With PET-OMat-S+D3(BJ) (machine-learned potential), we obtain for BiVC2 [No. 160] a volume per atom of 16.2 Å³ per atom.

When unstrained SrS (Fm-3m) is measured, the volume is 27.26 Å³/atom (diffraction). With PBEsol+D3(BJ), we obtain for B1 SrS (+2% [001] uniaxial strain) a volume per atom of 26.0 Å³ per atom.

Calculations on Ag2TaNbO6 [No. 38] with SevenNet-0 (machine-learned potential) yield a formation energy per atom of -1.87 eV/atom.

Calculations on PbAl2ZrO6 [I-42m] (at 5 GPa) with DFT (PBEsol) yield a volume per atom of 10.1 Å³ per atom.

Calculations on MgLa2SiO6 [No. 123] with AM05 yield a volume per atom of 11.0 Å³ per atom.

Calculations on CdAgCu [Imma] (+2% biaxial strain in the (010) plane) with MACE-MPA-0 (machine-learned potential) yield a strain energy of 4.311 meV atom⁻¹ and an average in-plane normal stress (+ tensile, − compressive) of 1.969 GPa.

With DFT (PBE), we obtain for CrVBi2 [P-3m1] (+1.6% biaxial strain in the (0001) plane, other dimensions held) a total magnetic moment per atom of 1.23 μ_B/atom.

Calculations on a 2D form of ScBiSb2Se2Te4 (uniaxially strained by -1.5% along a shortest lattice vector) with DFT (PBE) yield an in-plane lateral strain of 0.338 %.